Simulation summary

Li$_9$Sb$_2$As [Cmcm]
functional: AM05
theoretical bandgap energy: 0.47 eV

B33 ZrNi [Cmcm], (001) surface, 8.0 Å film
functional: PBEsol
theoretical bandgap energy: 0.00 eV
expt.: bulk ZrNi (CrB type, Cmcm): band gap = 0 eV (a metal, no gap)

(110)-oriented fcc metallic silver surface, slab thickness = 8.8 Å
functional: PBE
theoretical bandgap energy: 0.00 eV
expt.: bulk Ag (Fm-3m): band gap = 0 eV (a metal, no gap)

ordered SnS$_{1.5}$Se$_{0.5}$ [Cm]
functional: PBE+D3(BJ)
theoretical bandgap energy: 0.99 eV